First-principles data

Tl6NbAsSe8 (P-43m), -2% biaxial strain in the (001) plane
functional: PET-OMAD-S (machine-learned potential)
elastic strain energy: 3.210 meV atom⁻¹
mean biaxial stress (tension positive): -0.919 GPa

Sr2BiTaO6 (Amm2), (010) plane strained biaxially by -2%
functional: SevenNet-0 (machine-learned potential)
elastic strain energy: 3.444 meV atom⁻¹
mean biaxial stress (tension positive): -1.625 GPa

TiTa2NbN4 (R3m), at 8 GPa
functional: DFT-LDA
near-Fermi-level density of states (DOS, window half-width ≈ 0.2 eV): 0.423 states/eV per atom

ordered Hf0.5Ti0.5O2 (I4_1md), +2.25% biaxial strain parallel to (001), zero out-of-plane strain
functional: GGA-PBE
remark: doubtful: the result may have an error that comes from the set-up or the analysis
effective mass of electrons: 2.47 m₀

ordered GaSb0.75P0.25 (P-43m)
functional: GGA-PBEsol
unit-cell edge length a: 5.945 Å
volumetric mass density: 5.336 g/cm^3
average nearest-neighbor distance ⟨d_NN⟩: 2.503 Å

SnSSe, two-dimensional (2D) nanosheet
functional: PW91
remark: doubtful
EA: 5.20 eV

CsCl-type LaZn (Pm-3m)
functional: r2SCAN meta-GGA
average volume per atom: 26.5 Å3/atom
expt.: volume = 26.37 Å³/atom (diffraction)

delafossite PrCuO2, [1-100] axis strained uniaxially by -1%
functional: GGA-PBE
spin polarization near the Fermi level: 100 %
largest local spin magnetic moment μ_spin: 1.899 μB
applied uniaxial stress (σ > 0 for tension): -0.848 GPa